Simulation summary

We ran DFT-r2SCAN on a freestanding sheet of FeNiSe4 (space group C2/m, monoclinic) (thickness of 2 layers) and found that its calculated band gap is 0.00 eV. When a TiW3(110) slab (space group Fm-3m, cubic) (8.9 Å slab) is calculated with DFT-PBEsol, the calculated band gap is 0.00 eV. We ran DFT-HSE06 on an AsGaInP(010) slab (space group Pmm2, orthorhombic) (6.1 Å slab) and found that its calculated band gap is 0.66 eV. We ran DFT-HSE06 on a Ni5Sn(100) slab (space group Cmmm, orthorhombic) (5.5 Å slab) and found that its calculated band gap is 0.00 eV. When a freestanding sheet of β-Cl3Tc (thickness of 2 layers) is calculated with PBEsol+DMFT, the calculated band gap is 0.00 eV. When C2Hf3N (space group P-3m1, trigonal) is calculated with DFT-HSE06, the calculated band gap is 0.00 eV. When SSc5Se4 (space group I4/m, tetragonal) is calculated with DFT (LDA), the calculated band gap is 0.00 eV. We ran DFT-r2SCAN on an In5LaRh6(010) slab (space group Cmmm, orthorhombic) (6.8 Å slab) and found that its calculated band gap is 0.00 eV. When Hf2B3 (space group Cmcm) is calculated with DFT-HSE06, the calculated band gap is 0.00 eV. We ran DD-r2SCANH on Ba2Lu4O9Sr (space group R32, rhombohedral) and found that its calculated band gap is 5.59 eV. When the (100) surface of CoPtCu2 (space group I-4m2) (7.4 Å film) is calculated with DFT-r2SCAN, the calculated band gap is 0.00 eV. We ran DFT-PBEsol on a (010)-cut slab of Hf2In3Zr (approximately 13 Å in thickness, {110}-oriented in the parent tetragonal frame, gallium in place of the outermost indium) and found that its calculated band gap is 0.00 eV. When the (010) surface of MnBiO4 (space group Cmmm) (13.5 Å film) is calculated with DFT-HSE06, the calculated band gap is 0.00 eV. As measured, O2SrZn (Pnma) has a band gap of 3.95 eV (nanostructure, optical absorption edge). We ran DFT-PBEsol on an O2SrZn(100) slab (space group Pnma, orthorhombic) (11.6 Å slab) (remark: doubtful: the cells may differ in a second way, such as a distortion that only some of them made, so their differences needn't come from the stated change) and found that its calculated band gap is 1.05 eV. We ran DFT-HSE06 on the (11-20) surface of MnHgTe2 (space group R-3m) (7.6 Å film) and found that its calculated band gap is 0.00 eV. We ran MS-B86bl on the (10-10) surface of Y3NiGa3Si2 (space group P-62m) (17.6 Å film) and found that its calculated band gap is 0.00 eV.